Computed values

trigonal WV5N3 (No. 156) by MACE-MPA-0 (machine-learned potential) (remark: without LO-TO splitting) => ω_max(Γ) 514 cm⁻¹
rhombohedral GaAlNP (No. 160), pressure: 2 GPa by DFT-PBEsol => cell volume per atom 15.2 Å³/atom
AgTi4 (I4/mmm) by DFT-PBEsol => DOS near EF (about ±0.2 eV) 1.265 states/eV per atom
CaYGaSi (Amm2) by SCAN => DOS near EF (about ±0.2 eV) 0.583 states/eV per atom
orthorhombic Mo3In (No. 65) by PET-OMat-S (machine-learned potential) => minimum optical phonon frequency ω_min at the Γ point (imaginary modes negative) -39.43 cm⁻¹
hexagonal CaCuB (No. 187) by HISS (remark: doubtful) => mean carrier speed at the Fermi energy 6.647 10⁵ m/s
tetragonal RbCsMgCl4 (No. 107) by BLYP => direction-averaged optical dielectric constant 2.610, orientationally averaged refractive index in the long-wavelength limit 1.615, extraordinary minus ordinary refractive index -0.015
orthorhombic Ca2PtO4 (No. 65) by GW (G₀W₀@HSE06) => theoretical band-gap energy 4.02 eV
hexagonal ScSb (No. 194), pressure: 0.5 GPa by DFT-PBEsol => intrinsic resistivity at 300 K 17.5 μΩ-cm
rhombohedral PbSn4Se5 (No. 166) by rSCAN (remark: doubtful: it includes the strain energy of another functional's geometry) => formation energy per atom -0.46 eV per atom
2H-SnS2 (No. 164) by DFT (LDA) (remark: without LO-TO splitting) => ω_max(Γ) 338 cm⁻¹; vs expt.: highest zone-centre phonon 339 cm⁻¹ (single crystal, room-temperature far-infrared reflectivity)
hexagonal Sc2Sn (No. 194) by DFT-PBEsol (remark: without LO-TO splitting) => ω_max(Γ) 242 cm⁻¹